YTaO4 (yttrium tantalate) [P-4m2] | SevenNet-l3i5 (machine-learned potential) | V/N 11.6 Å^3/atom; vs measured: YTaO4 (P2/c): volume 12.25 Å³/atom (diffraction)
Ni3CoSi8 [Cmmm] | DFT (PBEsol) | V/N 12.8 Å^3/atom
Ni2PtCo [C2/m] | LAK | V/N 12.7 Å^3/atom
W3HfSi4 [Pmm2] | DFT (PBEsol) | V/N 15.2 Å^3/atom
Ag6CdCl8 [Fm-3m] | DFT (PBEsol) | V/N 21.5 Å^3/atom
Ta3Co2Ga6 [Pmmn] | DFT (PBE) | V/N 14.9 Å^3/atom
SnMoTe4 [P-6m2] | rVV10 | V/N 29.5 Å^3/atom
ZrHf [P-6m2], +2% (0001) biaxial strain | DFT (PBE) | V/N 23.5 Å^3/atom
breithauptite (NiSb) [P63/mmc], +2% uniaxial strain along [0001] | MACE-MPA-0 (machine-learned potential) | V/N 17.9 Å^3/atom; vs measured: unstrained NiSb (P63/mmc): volume 17.28 Å³/atom (diffraction)
BiCd2Cl [R3m] | MACE-MPA-0 (machine-learned potential) (remark: doubtful: it relaxed to a cell whose proportions differ from the given one's by over 8%) | V/N 35.8 Å^3/atom
Mn6La2ErSi6 [I4/mmm] | DFT (PBE) | V/N 16.6 Å^3/atom
AlY2N3 [I4/mmm] | DFT (PBE) | V/N 13.1 Å^3/atom
Ag3LiS2 [Ibam] | DFT (PBEsol) | V/N 20.7 Å^3/atom
ZnSO4 (zinc sulfate) [F-43m], 4.5 GPa | DFT (PBEsol) | V/N 18.7 Å^3/atom; vs measured: ZnSO4 (Pnma) at ambient pressure: volume 11.55 Å³/atom (diffraction)
HfPdTe4 [P2/m] | r2SCAN+rVV10 | V/N 28.4 Å^3/atom
AlGaInSb3 [P3m1] | DFT (PBEsol) | V/N 30.7 Å^3/atom